DFT results

pyrochlore Cd2O7Ta2; PW91+U; mean atomic volume 13.2 Å^3/atom [experiment: volume = 12.71 Å³/atom (diffraction)]
2H-SnS2 in P-3m1; PET-OMat-S+D3(BJ) (machine-learned potential); energy relative to the Fd-3m phase 0.56 meV per atom
zincblende NNb; GGA-PBEsol (remark: doubtful: it includes the strain energy of another functional's geometry); energy per atom referenced to the WC-type structure 496.1 meV per atom
Al2BrP in R3m; PBEsol+D3; mean atomic volume 25.0 Å^3/atom
GaAl2P2As in Cm, +3% biaxial strain in the (001) plane; GGA-PBE; lattice parameter along the a axis 21.07 angstrom; unit cell dimension b 4.056 angstrom; c 6.394 angstrom; ρ 3.166 g cm⁻³; mean nearest-neighbour (NN) spacing 2.424 angstrom; shortest Ga nearest-neighbour distance 2.401 angstrom
O6Pb2SnZr in Amm2; HSE06; computed band-gap energy 3.41 eV
HgPb3Se4 in R-3m; GGA-PBE; E_form -0.43 eV/atom
CrS2Se2Ta in P3m1, (0001)-plane biaxial strain: +1.5%; rev-vdW-DF2; lattice parameter along the a axis 3.314 angstrom; c 12.27 angstrom; ρ 6.476 g cm⁻³; mean nearest-neighbour (NN) spacing 2.447 angstrom; shortest Cr nearest-neighbour distance 2.349 angstrom; longest Cr bond length in the first coordination shell 2.473 angstrom
MgZnSnGeO6 in R3; GGA-PBEsol; computed band-gap energy 2.33 eV
Ni2GeSi in Pmc21, +1% biaxial strain in the (010) plane; GGA-PBEsol; lattice parameter along the a axis 3.455 angstrom; unit cell dimension b 5.568 angstrom; c 5.232 angstrom; ρ 7.198 g cm⁻³; mean nearest-neighbour (NN) spacing 2.298 angstrom; shortest Ge nearest-neighbour distance 2.323 angstrom
NbO8Ta2V in Cmmm; revPBE (remark: doubtful: it includes the strain energy of another functional's geometry); E_form -2.42 eV/atom
Mo3Ru4Ti in Cmmm; BLYP; density of electronic states g(E) within roughly 0.2 eV on either side of the Fermi level 0.624 states/eV per atom
SiTi in Cmmm, +1% axial strain in the [100] direction; LDA; mean atomic volume 13.8 Å^3/atom
Hf2S5SeZr, free-standing 2D crystal; HSE06; EA 4.90 eV
V5B2Si in I4/mcm, -1% uniaxial strain along [110]; r²SCAN; mean transverse normal strain 0.222 %
Sb4Ti2Zn3 in P-43m, P = 1 GPa; GGA-PBEsol; density of electronic states g(E) within roughly 0.2 eV on either side of the Fermi level 0.519 states/eV per atom; spin polarization ratio near the Fermi energy 63.25 %; maximum spin magnetic moment on a single atom 0.956 Bohr magnetons